DFT results

When orthorhombic ZrSi4C4Sn (No. 44) is calculated with MACE-MPA-0 (machine-learned potential), the volume is 13.2 Å³ per atom.
We ran DFT (PBE) on rock-salt SiC (Fm-3m) and found that its volume is 8.3 Å³ per atom. In experiments on SiC (R3m), the volume is 10.36 Å³/atom (diffraction).
We ran RPBE+D3 on GaP (R-3m) and found that its volume is 21.1 Å³ per atom. Experiment gives GaP (F-43m) a volume of 20.24 Å³/atom (diffraction).
When monoclinic CdPbO2 (No. 12) is calculated with rev-vdW-DF2, the volume is 16.2 Å³ per atom.
We ran DFT (PBEsol) on Pd (at 1.5 GPa) and found that its volume is 14.5 Å³ per atom. In the lab, Pd (Fm-3m) at ambient pressure shows a volume of 14.75 Å³/atom (diffraction).
When trigonal GaCuOS (No. 156) is calculated with DFT (PBE), the volume is 15.8 Å³ per atom.
We ran DFT (PBE) on tetragonal NaSbO3 (No. 127) and found that its volume is 11.9 Å³ per atom. As measured, NaSbO3 (R-3) has a volume of 12.92 Å³/atom (diffraction).
We ran PET-OMat-S (machine-learned potential) on tetragonal Al2Au2Th (No. 129) ((110) biaxial strain, ε = -0.75%) and found that its volume is 20.2 Å³ per atom.
We ran DFT-LDA on trigonal Cd3SeTe2 (No. 156) (P3m1 ordered phase, 17% dissimilar pairs) and found that its volume is 30.6 Å³ per atom.
When chalcopyrite ZnGeP2 ((001) biaxial strain, ε = -3%) is calculated with DFT (PBE), the volume is 19.9 Å³ per atom. Experimentally, unstrained ZnGeP2 (I-42d) has a volume of 20.05 Å³/atom (diffraction).
We ran DFT (PBE) on MoRu2Al (Fm-3m) (at 9 GPa) and found that its volume is 13.9 Å³ per atom.
When orthorhombic Al2NP (No. 38) is calculated with r2SCAN+D3(BJ), the volume is 16.6 Å³ per atom.
We ran PET-OMAD-S (machine-learned potential) on rhombohedral ordered NaTa0.5Nb0.5O3 (No. 146) and found that its volume is 11.9 Å³ per atom.
When X1-Lu2SiO5 ((001) biaxial strain, ε = -0.75%) is calculated with DFT (PBE), the volume is 12.3 Å³ per atom. Experimentally, unstrained Lu2SiO5 (P21/c) has a volume of 12.04 Å³/atom (diffraction).
We ran MACE-MPA-0 (machine-learned potential) on NiAs-type VS and found that its volume is 13.2 Å³ per atom. Measurements on it find a volume of 14.21 Å³/atom (diffraction).
When ScNi6C2Te2 (Pm) (+1.2% biaxial strain in the (100) plane) is calculated with MACE-MPA-0 (machine-learned potential), the volume is 14.7 Å³ per atom.